Calculated properties

Compound & Symmetry & System & Theory & Remark & Calculated smallest direct gap [eV] & expt. \\
\hline
SnMgF4 & Pmn2_1, orthorhombic & constrained to the MgGeF4 lattice & HSE06@PBE & - & 4.684 & - \\
potassium telluride (K2Te) & Fm-3m, cubic & under +5.4% shear between [001] and [110] & HSE06@PBE & - & 2.787 & - \\
Ge2SSe & R-3m & - & PW91 & doubtful: the gap is so narrow that the bands may be crossed or inverted & 0.085 & Ge2SSe (alloy, Pnma): smallest direct gap = 1.38 eV (polarised absorption and photoreflectance) \\
Li4RbCsI6 & C2/m, monoclinic & - & HSE06@PBE & - & 4.462 & - \\
ZnPtO2 & P4/nmm, tetragonal & -2.25% equibiaxial strain in (001), other strain components zero & SCAN & - & 1.374 & - \\
matlockite-type BaFCl & P4/nmm & +2.4% biaxial strain in the (001) plane, other dimensions held & HSE06@PBE & - & 6.934 & - \\
Ga4TeSeS2 & P3m1, trigonal & - & optB88-vdW & doubtful: the gap is so narrow that the bands may be crossed or inverted & 0.017 & - \\
Cd4S3Se & P3m1, trigonal & -1.5% equibiaxial strain in (0001), other strain components zero & B3LYP & - & 1.921 & - \\
MoWS3Se & P3m1, trigonal & +1% equibiaxial strain in (0001), other strain components zero & r2SCAN meta-GGA & - & 1.609 & - \\
K2ClBr & R-3m, rhombohedral & - & r2SCAN+D3(BJ) & - & 5.297 & - \\
MgKSb & P4/nmm, tetragonal & - & DFT (PBE) & - & 1.363 & - \\
SnMg2SiO6 & R3, rhombohedral & - & PBEsol0 & - & 5.822 & - \\